Computed values

compound & symmetry & case & functional & remark & result & experiment \\
\hline
rhombohedral Sb4Te3 & #166 & Sb-site As (6-fold site), 1-in-28 replacement & HSE06 hybrid DFT & doubtful & calculated largest energy gap near the Fermi level 0.278 eV; calculated HOMO-LUMO gap 0.278 eV & - \\
tetragonal Cu6SnWSe8 & #119 & Cu-site Zn, 1-in-12 replacement & B1WC & doubtful: a missing or small moment may come from starting with too little spin, or none & calculated largest energy gap near the Fermi level 0.526 eV; calculated HOMO-LUMO gap 0.000 eV; total spin moment m_s of the cell 0.000 μ_B; largest on-site spin moment 0.000 μ_B & - \\
rhombohedral K3CuC4N4 & #161 & neutral C vacancy (3-fold site), 48 atoms/cell & HSE06 hybrid DFT & doubtful & calculated largest energy gap near the Fermi level 3.092 eV & - \\
K2NiF4-type K2ZnF4 & - & F-site Cl (6-fold site), 1-in-20 replacement & r2SCANh & - & calculated largest energy gap near the Fermi level 6.015 eV; calculated HOMO-LUMO gap 6.015 eV & - \\
trigonal FrAg3S2 & #164 & S-site Se, 1-in-12 replacement & DFT (PBEsol) & - & calculated largest energy gap near the Fermi level 1.938 eV; calculated HOMO-LUMO gap 1.938 eV & - \\
tetragonal LiMgBN2 & #119 & - & DFT-LDA & - & calculated largest energy gap near the Fermi level 2.495 eV; calculated HOMO-LUMO gap 2.495 eV & - \\
rhombohedral NaYSSe & #160 & - & HSE06 hybrid DFT & - & calculated largest energy gap near the Fermi level 2.873 eV; calculated HOMO-LUMO gap 2.873 eV & - \\
rhombohedral BaLaNO & #160 & neutral Li in an interstitial position, 28 atoms/cell & DFT (PBEsol) & - & calculated largest energy gap near the Fermi level 0.719 eV; calculated HOMO-LUMO gap 0.000 eV & - \\
B1 BaO & - & Ba-site Gd, 1-in-16 replacement & DFT (PBEsol) & - & calculated largest energy gap near the Fermi level 1.752 eV; calculated HOMO-LUMO gap 0.000 eV & undoped BaO (Fm-3m): band gap 4.2 eV (single crystal) \\
orthorhombic Y3SbO7 & #63 & Sb-site As, 1-in-4 replacement & HSE06 hybrid DFT & - & calculated largest energy gap near the Fermi level 4.913 eV; calculated HOMO-LUMO gap 4.913 eV & - \\
MgCd2ZnO4 & Cm & neutral Zn vacancy (site 1 of 2), 32-atom cell & HSE06 hybrid DFT & - & calculated largest energy gap near the Fermi level 0.831 eV; calculated HOMO-LUMO gap 0.310 eV; total spin moment m_s of the cell 2 μ_B; largest on-site spin moment 0.772 μ_B & - \\
tetragonal ordered Hf0.75Zr0.25O2 & #121 & - & HSE06 hybrid DFT & - & calculated largest energy gap near the Fermi level 6.155 eV; calculated HOMO-LUMO gap 6.155 eV & - \\
hexagonal perovskite Ba5Ta4O15 & - & Ta-site Au (3-fold site), 1-in-4 replacement & DD-r2SCANH & - & calculated largest energy gap near the Fermi level 3.758 eV; calculated HOMO-LUMO gap 3.758 eV & undoped Ba5Ta4O15 (layered perovskite type, P-3m1): band gap 3.9 eV (powder) \\
Ga3TeSeS & - & Ga-site Al (next to 1 Ga, 1 S and 2 Te) in a sheet, x_Al = 5.56% & HISS & doubtful: the k-mesh, or the interpolation on it, may be too coarse & calculated largest energy gap near the Fermi level 2.685 eV; calculated HOMO-LUMO gap 2.685 eV & - \\
orthorhombic LiMnO2 & #70 & - & PBEsol0 & - & calculated largest energy gap near the Fermi level 4.221 eV; calculated HOMO-LUMO gap 4.221 eV; largest on-site spin moment 3.446 μ_B & LiMnO2 (Pmmn): ordered moment 3.69 μB (for Mn, at 11 K, by neutron diffraction, on a powder) \\
FrZnAs & P63/mmc & - & HSE06 hybrid DFT & - & calculated largest energy gap near the Fermi level 0.659 eV; calculated HOMO-LUMO gap 0.659 eV & - \\
tetragonal YSeF & #129 & neutral F vacancy, 24 atoms/cell & DD-RSH-CAM & - & calculated largest energy gap near the Fermi level 0.754 eV; calculated HOMO-LUMO gap 0.646 eV; total spin moment m_s of the cell 1 μ_B; largest on-site spin moment 0.054 μ_B & - \\
beta-GaS & #194 & - & r2SCAN+D3(BJ) & - & calculated largest energy gap near the Fermi level 1.947 eV; calculated HOMO-LUMO gap 1.947 eV & band gap 2.5 eV \\
monoclinic CdZn5SSe5 & #8 & - & SG4 & - & calculated largest energy gap near the Fermi level 1.193 eV; calculated HOMO-LUMO gap 1.193 eV & - \\
Cd7STe6 & R3m & neutral Cd vacancy (site 5 of 7), 42-atom cell & HSE06 hybrid DFT & doubtful: the run may have ended in a false, metastable or unconverged electronic or spin state & calculated largest energy gap near the Fermi level 0.934 eV; calculated HOMO-LUMO gap 0.000 eV & - \\
InAl3P2Sb2 & Cmm2 & Se substituting for Sb, 1 in 8 & mTASK & - & calculated largest energy gap near the Fermi level 1.077 eV; calculated HOMO-LUMO gap 0.000 eV & - \\
rhombohedral Ga7P6As & #160 & Ga-site Zn (site 6 of 7), 1-in-21 replacement & PBEsol+D3(BJ) & - & calculated largest energy gap near the Fermi level 1.077 eV; calculated HOMO-LUMO gap 0.000 eV & - \\
tetragonal Sr2HFCl2 & #115 & - & DD-RSH-CAM & - & calculated largest energy gap near the Fermi level 7.201 eV; calculated HOMO-LUMO gap 7.201 eV & - \\
monoclinic K2MoO3S & #12 & neutral S vacancy, 28 atoms/cell & mBEEF & doubtful & calculated largest energy gap near the Fermi level 2.045 eV & - \\
tetragonal MnBi2S4 & #141 & Mn-site Cr, 1-in-4 replacement & HSE06 hybrid DFT & doubtful & calculated largest energy gap near the Fermi level 1.071 eV & - \\
tetragonal Pb3S2Se & #123 & Pb-site Sb (next to 5 S and 1 Se), 1-in-12 replacement & HSE06 hybrid DFT & - & calculated largest energy gap near the Fermi level 0.459 eV; calculated HOMO-LUMO gap 0.000 eV & - \\
monoclinic SrYF5 & #15 & - & HSE12s & - & calculated largest energy gap near the Fermi level 10.13 eV; calculated HOMO-LUMO gap 10.13 eV & - \\
Ga2Al3N5 & Imm2 & Cd substituting for Ga, 1 in 10 & DD-RSH-CAM & - & calculated largest energy gap near the Fermi level 2.853 eV; calculated HOMO-LUMO gap 1.484 eV; total spin moment m_s of the cell 1 μ_B; largest on-site spin moment 0.398 μ_B & Al0.6Ga0.4N (alloy, wurtzite, P63mc): band gap 4.72 eV (film, 295 K, optical transmission) \\
La2YLuO6 & P21/c & neutral Y vacancy, 40-atom cell & HSE06 hybrid DFT & - & calculated largest energy gap near the Fermi level 4.819 eV; calculated HOMO-LUMO gap 0.687 eV; total spin moment m_s of the cell 3 μ_B; largest on-site spin moment 0.445 μ_B & - \\
trigonal ordered Cd0.25Zn0.75S0.5Te0.5 & #156 & Te-site Se (site 1 of 2), 1-in-8 replacement & PBE0 & - & calculated largest energy gap near the Fermi level 2.019 eV; calculated HOMO-LUMO gap 2.019 eV & - \\
2H-MoTe2 & P63/mmc & - & TPSS & - & calculated largest energy gap near the Fermi level 0.750 eV; calculated HOMO-LUMO gap 0.750 eV & band gap 0.96 eV (2H (alpha), 77 K, scanning tunneling spectroscopy) \\
monoclinic Ga7P4As2Sb & #8 & - & HSE06 hybrid DFT & - & calculated largest energy gap near the Fermi level 0.610 eV; calculated HOMO-LUMO gap 0.610 eV & - \\